1. PdAuIn2 intermetallic (P4/mmm, tetragonal): HSE06 near-Fermi-level density of states (DOS, window half-width ≈ 0.2 eV) 0.251 states/eV per atom, mean Fermi velocity ⟨vF⟩ 10.41 10⁵ m/s
2. Mg2Al3GaO8 (Cm): HSE06 calculated electronic band gap 6.32 eV
3. Zr2Ta2AgAu (P4mm): r2SCAN density 12.26 g cm⁻³, avg. NN distance rNN 2.876 Å, average nearest-neighbor distance around Ag (CN = 14) 3.105 Å, average nearest-neighbor distance around Au (CN = 14) 3.095 Å
4. BrFISc (R3m, rhombohedral): HSE06+D3 atomic volume 23.8 Å³ per atom
5. InGaN2 (indium gallium nitride) (P3m1, trigonal): r2SCAN-L atomic volume 13.6 Å³ per atom
6. ZrTaB4 (zirconium tantalum boride) (P6/mmm, hexagonal), 1:1 superlattice: PBEsol near-Fermi-level density of states (DOS, window half-width ≈ 0.4 eV) 0.224 states/eV per atom, ħω_p (directional average) 7.343 eV, unscreened plasma energy in the basal plane 7.534 eV, Drude ħω_p (c-axis component) 6.945 eV, direction-averaged resistivity scaling figure of merit (ρ0λ) 8.839 10⁻¹⁶ Ω m², basal-plane ρλ 8.440 10⁻¹⁶ Ω m²
7. AlB2N3 (I-4m2, tetragonal), (110) biaxial strain, ε = +2.25%: PBEsol+D3(BJ) strain energy 12.61 meV/atom, average in-plane normal stress (+ tensile, − compressive) 12.11 GPa
8. lead chloride (PbCl2) (P2_1/m, monoclinic), +1.5% biaxial strain parallel to (100), zero out-of-plane strain: HSE06+BSE real part of the complex refractive index at 589 nm with excitonic effects 2.360; vs experiment: unstrained PbCl2 (cotunnite, Pnma): refractive index 2.217 (at 589 nm, natural mineral)
9. Pd2AuCu intermetallic (P4/mmm, tetragonal): r2SCAN+D3(BJ) atomic volume 14.4 Å³ per atom
10. CdSc3N (cadmium scandium nitride) (Pm-3m, cubic): r2SCAN enthalpy of formation -1.14 eV atom⁻¹
11. V2S3 (R-3c), at 6 GPa: r2SCAN atomic volume 14.9 Å³ per atom
12. AlNbO4 (I-4m2), -2% biaxial strain in the (001) plane: SCAN strain energy 10.41 meV/atom, average in-plane normal stress (+ tensile, − compressive) -7.192 GPa
13. CaAgP (calcium silver phosphide) (P6_3/mmc, hexagonal): SCAN+rVV10 atomic volume 20.5 Å³ per atom; vs experiment: CaAgP (P-62m): volume 19.93 Å³/atom (diffraction)
14. MnP-type PdSi (Pnma), -3.6% biaxial strain in the (100) plane, other dimensions held: PET-OMat-S (machine-learned potential) (remark: without LO-TO splitting) ω_max(Γ) 410 cm^-1
15. KIrS2 (potassium iridium sulfide) (P-3m1, trigonal): PET-MAD-S 1.6 (machine-learned potential) atomic volume 20.3 Å³ per atom
16. CaPbTi2O6 (calcium lead titanium oxide) (Pmm2, orthorhombic): PBEsol (remark: doubtful: two programs disagree under PBEsol) VRH Poisson's ratio 0.268, longitudinal sound speed in the polycrystalline material 4.646 km/s
17. L12 GeMn3 (Pm-3m, cubic), uniaxially strained by -1.2% along [001]: r2SCAN density 7.316 g cm⁻³, avg. NN distance rNN 2.664 Å, minimum first-shell coordination distance d_min of Mn 2.664 Å, maximum first-shell Mn–neighbour separation r_max 2.685 Å, avg. transverse strain εT 0.372 %
18. TaNb2V2 intermetallic (Cmcm, orthorhombic): N12 (remark: doubtful: it relaxed to a cell whose proportions differ from the given one's by over 8%) calculated electronic band gap 0.00 eV
19. AsIn4N2P (I-4, tetragonal): r2SCAN unit-cell parameter a 5.529 Å, unit cell dimension c 10.76 Å, density 5.990 g cm⁻³, avg. NN distance rNN 2.291 Å
20. Sr2CuZn intermetallic (R3m, rhombohedral), +3.6% [11-20] uniaxial strain, lateral dimensions fixed: rVV10 near-Fermi-level density of states (DOS, window half-width ≈ 0.2 eV) 0.677 states/eV per atom, mean Fermi velocity ⟨vF⟩ 5.019 10⁵ m/s
21. Al4PSb3 (P-4m2, tetragonal): PBEsol enthalpy of formation -0.19 eV atom⁻¹
22. AcRb2S3TeY (Pm, monoclinic): PBEsol static εr 13.7
23. Cu2InGaS4 (I-4), on the lattice of Cu2InGaSe4: PBEsol calculated electronic band gap 1.29 eV
24. HfTaNbC2 (hafnium tantalum niobium carbide) (Imm2, orthorhombic), (001) biaxial strain, ε = +2%: MACE-MPA-0 (machine-learned potential) (remark: without LO-TO splitting) ω_max(Γ) 627 cm^-1